DFT results

* AlN [Fm-3m], at 20 GPa: HSE06 computed lowest direct bandgap 8.350 eV [measured: AlN (F-43m): smallest direct gap 5.93 eV (film, spectroscopic ellipsometry)]
* La6As2SbBi2P [C2/m]: MACE-MPA-0 (machine-learned potential) bulk modulus K 53 GPa
* La8Se3S9 [Pm]: MACE-MPA-0+D3(BJ) (machine-learned potential) formation energy from the elements -2.31 eV/atom
* La3As2Te [Immm]: HISS computed band gap Eg 0.00 eV
* Na3InP2 [Ibam], -3% biaxial strain in the (001) plane: PBEsol strain energy 5.200 meV/atom, mean in-plane normal stress in the tension-positive convention -1.121 GPa
* GaB2P3 [P3m1]: TM formation energy from the elements -0.15 eV/atom
* K3H2F [Immm]: SevenNet-l3i5 (machine-learned potential) formation energy from the elements -1.06 eV/atom
* Cd4SSeTe2 [P-42m], +2.25% shear strain between [001] and [100]: GLLB-SC computed lowest direct bandgap 1.171 eV
* ZnMnLa6N2 [I4/mmm], -1.2% biaxial strain parallel to (110): r2SCAN (remark: doubtful) lowest zone-centre optic mode frequency (negative when imaginary) 31.92 cm^-1
* B3N2P [I-4m2]: GFN1-xTB (tight binding) average electron effective mass 1.35 m_0
* Hg2Cd2MgS5 [R3m]: PBEsol reciprocal of the direction-averaged inverse hole effective mass 0.181 m_0, VRH shear modulus G 16.82 GPa, Hill Young's modulus EH 46.15 GPa, elastic stiffness coefficient c11 89.19 GPa, elastic stiffness coefficient c12 49.35 GPa
* Ga2AlP2As [Cm]: r²SCAN+D4 (remark: doubtful: it includes the strain energy of another functional's geometry) formation energy from the elements -0.56 eV/atom